| Crystal | Space group | System | Method | θD from elastic constants [K] | measured |
|---|---|---|---|---|---|
| CoPd2Re | I4/mmm | - | DFT-PBEsol | 416.0 | - |
| KZrS2 | R-3m | - | DFT (LDA) | 397.2 | - |
| HfV2N3 | P21/m | on the lattice of HfTi2N3 | DFT-PBEsol | 505.1 | - |
| V3Ge | Cmcm | - | DFT-r2SCAN | 470.3 | V3Ge (Pm-3n): Debye temperature = 487 K (single crystal, from elastic constants, ultrasonic pulse) |